We ran r²SCAN on a (100) slab of tetragonal TiV3 (space group P4/nmm) (film thickness 7.5 Å) and found that its work function is 3.5 eV.
When a neutral oxygen vacancy defect in hexagonal lanthanum yttriate (LaYO3) (space group P-6m2) (supercell size: 30 atoms, reference: pure elements) is calculated with HSE (remark: doubtful: it includes the strain energy of another functional's geometry), the defect formation energy is 6.3 eV.
We ran HSE on tantalum substituting for titanium in a sheet of TiPtSe4 (sublattice concentration 1/6) and found that its work function is 4.6 eV.
We ran HSE on tin substituting for indium (7-fold site) in orthorhombic Au5In3 (space group Cmcm) (sublattice concentration 1/12) and found that its DOS within ~0.4 eV of EF is 0.267 states/eV per atom.
We ran r²SCAN on triclinic Cu3Nb2O8 (space group P-1) (remark: not the ground state) and found that its calculated widest band gap in the vicinity of the Fermi level is 1.111 eV and its calculated E_gap (HOMO-LUMO) is 0.716 eV. Experimentally, Cu3Nb2O8 (P-1) has a band gap of 2.5 eV (film, 145 nm, 295 K, UV-vis absorption edge).
We ran r2SCAN+D3(BJ) on monoclinic Cu2Sb2Se5 (space group C2/m) and found that its a-axis lattice constant is 17.45 Å, its length of lattice vector b is 3.938 Å, its unit cell dimension c is 6.473 Å, its density ρ is 5.776 g/cm3, its mean nearest-neighbour distance is 2.418 Å and its conventional-cell β is 98.45 deg.
When an isolated sheet of orthorhombic HBiSe2O6 (space group Cmc2_1) (1-layer slab) is calculated with r2SCAN+D3(BJ), the ΔEf is -1.0 eV atom⁻¹.
We ran GGA-PBEsol on the (100) surface of BeCd2SeTe2 (space group I-4m2) (4.2 Å film) and found that its ionization energy is 5.2 eV.
We ran GGA-PBEsol on a (100) slab of tetragonal Ir3CuZn4 (space group I4/mmm) (film thickness 6.3 Å) (remark: doubtful) and found that its DOS within ~0.2 eV of EF is 0.565 states/eV per atom.
When a neutral chlorine vacancy defect in rhombohedral ZrSHCl (space group R3m) (supercell of 28 atoms) is calculated with HSE06+D3(BJ), the calculated E_gap (HOMO-LUMO) is 0.915 eV, the net spin magnetisation per cell is 1 μB and the largest atomic spin magnetic moment is 0.140 μB.
When lead substituting for aluminum (site 4 of 4) in monoclinic MnAl5 (space group P2_1/m) (sublattice concentration 1/30) is calculated with HSE, the substitutional energy is 1.2 eV.
We ran vdW-DF-cx on a (110) slab of orthorhombic Y2Ni3 (space group Cmce) (film thickness 8.8 Å) and found that its DOS within ~0.2 eV of EF is 0.827 states/eV per atom.
When a (010) slab of monoclinic RbBr2Cl (space group Cm) (film thickness 12.8 Å) is calculated with GGA-PBEsol (remark: doubtful), the z_max − z_min of the slab's atomic positions is 13.06 Å.
When a neutral silver vacancy defect (site 3 of 3) in orthorhombic Sc6Ag5Bi (space group Immm) (supercell size: 24 atoms, reference: pure elements) is calculated with OFR2 (remark: doubtful: it includes the strain energy of another functional's geometry), the defect formation energy is 1.3 eV.
When orthorhombic RhNi3Si2 (space group Pmc2_1) is calculated with GGA-PBEsol, the DOS within ~0.4 eV of EF is 0.321 states/eV per atom.
We ran HSEsol on a (110) slab of orthorhombic MnGaB (space group Cmmm) (film thickness 5.5 Å) and found that its largest atomic spin magnetic moment is 3.427 μB.
We ran r2SCAN+SOC on Al substituting for Ga (site 2 of 3) in Mg2NiGa8 (space group Cmmm) (1 in 24) and found that its DOS within ~0.4 eV of EF is 0.333 states/eV per atom.
We ran MS1 on chlorine substituting for carbon in rhombohedral Ni3InC (space group R-3m) (sublattice concentration 1/7) and found that its DOS within ~0.4 eV of EF is 0.421 states/eV per atom.
When neutral titanium on the indium site in trigonal HfTiInN (space group P-3m1) (supercell of 32 atoms) is calculated with N12, the DOS within ~0.4 eV of EF is 0.560 states/eV per atom.
When hexagonal La3CoGa3Sn2 (space group P-62m) is calculated with r²SCAN, the a-axis lattice constant is 7.507 Å, the unit cell dimension c is 4.487 Å, the density ρ is 6.992 g/cm3, the mean nearest-neighbour distance is 2.833 Å and the shortest nearest-neighbor distance is 2.739 Å.
We ran PET-MAD-S 1.6 (machine-learned potential) on a neutral zinc vacancy defect (site 3 of 4) in monoclinic Mg3IrZn8 (space group Cm) (supercell size: 36 atoms, reference: pure elements) (remark: doubtful: a label or description may not fit the structure that was computed) and found that its defect formation energy is 0.2 eV.
When a (11-20) slab of trigonal SrRh2O6 (space group P-31m) (film thickness 7.8 Å) is calculated with MACE-MPA-0 (machine-learned potential), the surface energy per unit area is 0.7 J/m^2.
We ran TPSS on neutral mercury on the arsenic site in tetragonal Hg2SnGeAs4 (space group I-4) (supercell size: 32 atoms, reference: pure elements) (remark: doubtful: it includes the strain energy of another functional's geometry) and found that its defect formation energy is 1.0 eV.
We ran r²SCAN on zinc substituting for indium (3-fold site) in hexagonal Ba3In5 (space group P6_3/mmc) (sublattice concentration 1/20) and found that its a-axis lattice constant is 6.411 Å, its unit cell dimension c is 15.24 Å, its average bond length at the dopant site (3 nearest neighbors) is 2.783 Å and its relative change in volume per atom is -0.646 %.
We ran r2SCAN+rVV10 on monoclinic SnBiSbTe4 (space group P2/m) and found that its harmonic mean of the directional hole effective masses is 0.132 mₑ.
When rhombohedral YRhAl4Ge2 (space group R-3m) is calculated with GGA-PBEsol (remark: without LO-TO splitting), the highest Γ-point phonon frequency is 313 cm-1.
We ran r²SCAN on a neutral scandium vacancy defect in orthorhombic CaScCuS2Te (space group Cmcm) (supercell size: 36 atoms, reference: pure elements) and found that its defect formation energy is 5.4 eV.
We ran r2SCAN+SOC on rhombohedral BaLa2Pt (space group R-3m) and found that its DOS within ~0.2 eV of EF is 1.401 states/eV per atom and its mean Fermi speed is 1.594 10⁵ m/s.
When tetragonal Sc4ZrRh5 (space group P4/mmm) is calculated with BEEF-vdW (remark: doubtful), the DOS within ~0.2 eV of EF is 0.511 states/eV per atom.
We ran PET-OMat-S (machine-learned potential) on Cs2RbKCd4P4 (space group C2/m) and found that its ΔEf is -0.3 eV atom⁻¹.
When LaCuHf2N4 (space group Cmcm) is calculated with r²SCAN, the a-axis lattice constant is 3.302 Å, the length of lattice vector b is 10.96 Å and the unit cell dimension c is 11.21 Å.
We ran LDA on lead substituting for indium in monoclinic InAl2As3 (space group Cc) (sublattice concentration 1/8) and found that its calculated widest band gap in the vicinity of the Fermi level is 0.673 eV and its calculated E_gap (HOMO-LUMO) is 0.000 eV.